Calculated properties

Crystal	Space group	Theory	Calculated band gap [eV]	measured
Ni2WP4	No. 187	r2SCAN meta-GGA	0.0	-
CaCs2SiO4	No. 82	HSE06 hybrid DFT	5.3	-
Zn5Cd2Cu2GeS10	No. 25	an optimally tuned hybrid with spin-orbit coupling	1.3	-
Zr6O11	No. 25	DD-RSH-CAM with spin-orbit coupling	1.4	-
Hf10Ge7	No. 162	r2SCAN meta-GGA	0.0	-
CaNaSb	No. 216	HSE06 hybrid DFT	2.2	-
Ba7Hf4O17	No. 15	HSE06 hybrid DFT	4.8	-
BaPdSe2O6	No. 15	HSE06 hybrid DFT	3.5	band gap = 2.15 eV (powder, diffuse reflectance absorption edge)